Calculated properties

| compound | symmetry | case | functional | remark | result | measured |
|---|---|---|---|---|---|---|
| Hf2CO | P4/nmm, no. 129 | - | DFT (r2SCAN) | - | formation energy -1.8 eV/atom | - |
| PbBiO2F | P21/m | -0.75% uniaxial strain along [001] | DFT (r2SCAN) | - | volume 18 Å³/atom | - |
| AuBiW2O8 | P-1, no. 2 | - | DFT-PBEsol | - | shear modulus (Hill average) 39.92 GPa; Young's modulus (Hill average) 104.9 GPa; Poisson's ratio (Hill average) 0.314; longitudinal speed of sound in a polycrystal 4.045 km/s; transverse speed of sound in a polycrystal 2.107 km/s | - |
| TiRhPtAu | Pmmm, no. 47 | on the lattice of ZrRhPtAu | WC+SOC | doubtful: the average over energy may be far from the value at the Fermi level itself, and can even change the other way | density of states within about 0.2 eV of the Fermi level 0.464 states/eV per atom | - |
| ordered Hf0.25Ti0.75C | Pm-3m, no. 221 | - | hybrid DFT (HSE06) | - | calculated band gap 0.0 eV | - |
| ordered AlP0.4As0.6 | I-4m2, no. 119 | +2% biaxial strain in the (110) plane, other dimensions held | DFT (r2SCAN) | - | energy relative to the unstrained cell 9.683 meV/atom; mean in-plane stress, positive in tension 3.397 GPa | - |
| MgZnSn2O6 | Imm2 | - | DFT-PBEsol | - | transverse speed of sound in a polycrystal 2.470 km/s; elastic Debye temperature 323.9 K | - |
| Zr4AuAlN2 | P-6m2, no. 187 | - | MACE-MPA-0 (machine-learned potential) | - | formation energy -1.1 eV/atom | - |
| ordered Ta0.5Nb0.5Mo3 | P4/mmm, no. 123 | +2% biaxial strain in the (100) plane | DFT-PBEsol | - | density of states within about 0.2 eV of the Fermi level 0.501 states/eV per atom; energy relative to the unstrained cell 15.31 meV/atom; mean in-plane stress, positive in tension 7.604 GPa | - |
| Ta3Mo5 | C2, no. 5 | - | DFT (r2SCAN) | - | density of states within about 0.2 eV of the Fermi level 0.497 states/eV per atom | - |
| ZrCu2In | Fm-3m | at 2 GPa | DFT-PBEsol | - | elastic constant C44 83.28 GPa; Poisson's ratio (Hill average) 0.319; longitudinal speed of sound in a polycrystal 5.012 km/s; transverse speed of sound in a polycrystal 2.587 km/s; elastic Debye temperature 344.0 K | - |
| Na4AuI2Cl | P2/m | - | DFT (LDA) | - | volume 26 Å³/atom | - |
| NiSi | P6_3/mmc, no. 194 | - | hybrid DFT (HSE06) | without LO-TO splitting | highest zone-center phonon 368 cm-1 | NiSi (Pnma): highest zone-centre phonon 398 cm⁻¹ (film, Raman scattering at room temperature) |
| Nb2Zn | I4/mmm, no. 139 | - | DFT-PBEsol | - | bulk modulus 167 GPa | - |
| Mg4Bi2O | I4/mmm, no. 139 | - | MACE-MPA-0 (machine-learned potential) | - | bulk modulus 42 GPa | - |
| NiPt5Cu4Ga2 | C2/m, no. 12 | - | hybrid DFT (HSE06) | - | calculated band gap 0.0 eV | - |
| Ba2MgAgAu4Zn4 | C2/m | - | vdW-DF3-opt1 | doubtful: it includes the strain energy of another functional's geometry | formation energy -0.5 eV/atom | - |
| TaRhCoZn | I-4m2, no. 119 | - | hybrid DFT (HSE06) | - | elastic Debye temperature 398.9 K | - |
| Sn2GeSe3 | P3m1, no. 156 | +0.8% biaxial strain in the (11-20) plane | DFT-PBEsol | - | lowest optical phonon at the zone centre (negative if imaginary) 16.87 cm⁻¹ | - |
| CdGaF6 | R-3 | - | PET-MAD-S 1.6 (machine-learned potential) | - | bulk modulus 23 GPa | - |
| Sr2Ag2PAs | P-6m2 | - | hybrid DFT (HSE06) | - | lattice constant a 4.485 Å; lattice constant c 8.354 Å; density 5.671 g/cm³; mean distance to the nearest neighbour 2.829 Å; shortest distance from Sr to its first shell of neighbours 3.308 Å; longest distance from Sr to its first shell of neighbours 3.345 Å | - |
| Ti5MoCo4 | P4/mmm | +0.75% biaxial strain in the (110) plane | hybrid DFT (HSE06) | - | density of states within about 0.2 eV of the Fermi level 0.674 states/eV per atom; energy relative to the unstrained cell 1.275 meV/atom; mean in-plane stress, positive in tension 2.012 GPa | - |
| ordered In0.8Al0.2Sb | I-4m2, no. 119 | - | r²SCAN+rVV10 | doubtful: it includes the strain energy of another functional's geometry | formation energy -0.2 eV/atom | - |
| PdAuZn | I4mm, no. 107 | +0.75% biaxial strain in the (001) plane | HSE12s | - | calculated band gap 0.0 eV | - |
| K2S2O5 | P2_1/m, no. 11 | - | SOGGA | without LO-TO splitting | highest zone-center phonon 1130 cm-1 | - |
| Ta4Nb4MnFe | Cmmm, no. 65 | - | DFT-PBEsol | - | volume 16 Å³/atom | - |
| ZrHf2NbN4 | P4/mmm | - | PBEsol+DMFT | - | largest lasting moment of a d shell in the paramagnet 0.128 μB; largest instantaneous moment of a d shell 1.607 μB; mass enhancement of the quasiparticles 1.061 | - |
| ordered In0.2Ga0.6Al0.2P | Cm, no. 8 | - | DFT (r2SCAN) | - | mean electronic relative permittivity 9.020; long-wavelength refractive index (mean over directions) 3.003 | - |
| Mg2InNbO6 | R3, no. 146 | - | DFT (r2SCAN) | - | elastic constant C13 96.63 GPa; elastic constant C33 263.1 GPa; elastic constant C44 77.88 GPa; Poisson's ratio (Hill average) 0.286; longitudinal speed of sound in a polycrystal 7.250 km/s; transverse speed of sound in a polycrystal 3.972 km/s | - |
| CdPt5P | P4/mmm, no. 123 | on the lattice of MgPt5P | PET-OMat-S (machine-learned potential) | without LO-TO splitting | highest zone-center phonon 329 cm-1 | - |
| ordered CaHf0.5Zr0.5Sb2 | P2/m, no. 10 | - | PET-MAD-S 1.6 (machine-learned potential) | - | shear modulus (Hill average) 31.59 GPa; Young's modulus (Hill average) 79.91 GPa; Poisson's ratio (Hill average) 0.265; longitudinal speed of sound in a polycrystal 3.985 km/s; transverse speed of sound in a polycrystal 2.254 km/s; elastic Debye temperature 246.0 K | - |
| MoSi2-type Au2Al | - | +0.8% uniaxial strain along [110] | DFT (r2SCAN) | - | density of states within about 0.2 eV of the Fermi level 0.228 states/eV per atom; mean Fermi velocity 12.20 10⁵ m/s; energy relative to the unstrained cell 0.366 meV/atom; uniaxial stress, positive in tension 0.840 GPa | - |